First-principles data

When Mn2O3 (Pbca) is measured, the volume is 10.44 Å³/atom (diffraction). Calculations on the manganese oxide Mn2O3 (No. 61) with HSE06 yield an atomic volume of 10 Å^3/atom.
With r2SCAN, we obtain for Ba3Cd2Sc2P2O5 (I4/mmm) an atomic volume of 18 Å^3/atom.
With r2SCAN+rVV10, we obtain for WOI2 (No. 2) an atomic volume of 29 Å^3/atom.
With r2SCAN, we obtain for FeNi4GaTe2 (R3m) an atomic volume of 17 Å^3/atom.